formula & symmetry & functional & result & experiment \\
\hline
rocksalt tantalum carbide & Fm3̄m & rSCAN & volume 11.1 Å³ per atom & volume 11.04 Å³/atom (diffraction) \\
Sn₂LaNaO₆ & Fm3̄m & HSE06@PBE & calculated band gap 3.47 eV & - \\